* Sn2Mn2SrBaSb2 (space group Amm2): GGA-PBEsol computed bandgap energy 0.00 eV
* PbSn2Si (space group P-6m2), under uniaxial strain of -3% in the [0001] direction, other dimensions fixed: LDA computed bandgap energy 0.00 eV
* Pt2CuSi (space group P4/mmm), on the lattice of Rh2CuSi: HSE computed bandgap energy 0.00 eV
* RaPbSe2 (space group R-3m): HSE computed bandgap energy 2.12 eV
* Al4Se3S3 (space group P1): r2SCAN+rVV10 computed bandgap energy 2.65 eV
* ZnSnSe2 (space group R3m), under 1 GPa pressure: N12-SX computed bandgap energy 1.00 eV
* HfSi2C3 (space group P3m1): DD-RSH-CAM computed bandgap energy 1.86 eV
* SnTe (space group R-3m), +1.5% biaxial strain in the (0001) plane: HSE computed bandgap energy 0.00 eV; vs expt.: unstrained SnTe (Fm-3m): band gap 0.18 eV
* AlIrHfSr (space group F-43m): GGA-PBEsol computed bandgap energy 0.64 eV
* SnCuTa6 (space group Pm-3): HSE computed bandgap energy 0.00 eV
* CdMg2P2 (space group P3m1): MN15 computed bandgap energy 3.06 eV
* chalcopyrite CdGeP2 (space group I-42d): GGA-PBEsol computed bandgap energy 0.81 eV; vs expt.: band gap 1.8 eV
* Cd2Pb2S3Te (space group Pm), under uniaxial strain of +4.5% in the [010] direction, other dimensions fixed: HISS computed bandgap energy 1.94 eV
* CaCsRbH4 (space group I4mm): evGW0@r2SCAN computed bandgap energy 6.18 eV
* AlScY2O6 (space group R-3): HSE computed bandgap energy 6.12 eV
* AlIn3N4 (space group Amm2): revPBE0 computed bandgap energy 1.95 eV